ZnCdO$_2$ (space group P3m1), -0.5% (0001) biaxial strain by PET-MAD-S 1.6 (machine-learned potential) -> strain energy per atom 0.310 meV atom⁻¹, mean in-plane normal stress in the tension-positive convention -0.721 GPa
Co$_{12}$Y$_2$As$_7$ (space group P-6) by GGA-PBE -> magnetic moment per atom 0.28 μB per atom; vs experiment: Co12Y2As7 (P63/m): saturation moment per atom 0.18 μB (powder, 1.8 K, SQUID magnetometry at 7 T)
ScY$_3$O$_6$ (space group P3m1) by r²SCAN -> formation energy from the elements -3.83 eV per atom
marcasite-type FeSe2 (space group Pnnm) by r²SCAN (remark: doubtful) -> m$_e$* 1.48 m_0
cubic perovskite CaCsF$_3$ by PET-OMat-S (machine-learned potential) -> G$_{Hill}$ 27.05 GPa, VRH Young's modulus 68.10 GPa, second-order elastic constant C$_{11}$ 91.89 GPa, second-order elastic constant C$_{12}$ 24.65 GPa, second-order elastic constant C$_{44}$ 23.38 GPa, Poisson's ratio (Voigt–Reuss–Hill average) 0.259; vs experiment: shear modulus 30.6 GPa (Voigt average of measured elastic constants), C11 102 GPa, C12 25.3 GPa, C44 25.5 GPa
2H-Ag, -3% (0001) biaxial strain by LDA -> perpendicular strain ε$_⊥$ along the (0001) normal 2.907 %
K2AgBr3 (space group P-3m1) by GGA-PBEsol -> calculated band gap E$_g$ 2.38 eV
B2NAs (space group P-4m2), -1% uniaxial strain along [001] by WC -> volume 9.5 Å^3/atom